DFT results

1. tetragonal Rh2PdZn3 (P4/mmm), +1% biaxial strain in (100), no Poisson relaxation: r2SCAN meta-GGA (remark: without LO-TO splitting) ω_max(Γ) 217 1/cm
2. orthorhombic Mg2Zn2STe3 (Pmm2): DFT (PBEsol) speed of sound (shear waves, polycrystal) 1.993 km/s, Debye temperature (elastic) 219.5 K
3. LuAlO3 (R32): MS1 volume 11 Å3/atom
4. Mg4SnSe5 (Immm): r2SCAN meta-GGA wavenumber of the lowest-lying optical phonon at the Brillouin zone centre (negative if imaginary) 63.66 1/cm
5. CaGeF6 (R-3m): PBE0 calculated band gap Eg 9.0 eV
6. Cd2ZnSe3 (Cc): revPBE0 calculated band gap Eg 2.4 eV; vs measured: Cd2ZnSe3 (alloy, P63mc): band gap = 1.99 eV (295 K, photoluminescence)
7. monoclinic AgAu2TeSe3Cl (Cm): r2SCAN meta-GGA (remark: doubtful) electron effective mass 0.87 m₀
8. Ag2TlPO4 (I-42m): SevenNet-l3i5+D3(BJ) (machine-learned potential) (remark: without LO-TO splitting) ω_max(Γ) 915 1/cm
9. trigonal Pt2Au (P-3m1): AM05 density of states within about 0.2 eV of the Fermi energy 1.192 states/eV per atom, mean Fermi velocity ⟨vF⟩ 4.053 10⁵ m/s, orientationally averaged unscreened plasma frequency 6.910 eV, basal-plane Drude plasma energy ħω_p 7.298 eV, intraband plasma frequency ωp (E ∥ c) 6.059 eV, product of resistivity and electron mean free path, averaged over directions 5.684 10⁻¹⁶ Ω m²
10. Be3Hg3S4Se2 (P3m1): r2SCAN meta-GGA formation energy from the elements -0.5 eV atom⁻¹
11. tetragonal Ta8CoSi3 (P422): r2SCAN meta-GGA density of states within about 0.4 eV of the Fermi energy 0.612 states/eV per atom, highest Gamma-point phonon wavenumber of the calculated cell 440.2 1/cm, energy of mixing ΔE_mix (reference states: Ta2Si and Ta2Co, both in space group I4/mcm) -31.34 meV per atom
12. hcp Au (P63/mmc), +1% uniaxial strain along [11-20], other dimensions held: DFT-LDA wavenumber of the lowest-lying optical phonon at the Brillouin zone centre (negative if imaginary) 30.37 1/cm
13. NbCoSi (P-62m): r2SCAN meta-GGA formation energy from the elements -0.6 eV atom⁻¹
14. monoclinic Ba2O8I3Br (C2): r2SCAN meta-GGA ε∞ (isotropic average) 3.715, static refractive index n(0) averaged over directions 1.927
15. Ti2Pt2PbSi (R3m), on the lattice of Ti2Pt2GeSi: HSE06 hybrid DFT calculated direct band gap 1.695 eV
16. orthorhombic Zr3NbC4 (Cmmm): PET-OMAD-S (machine-learned potential) volume 12 Å3/atom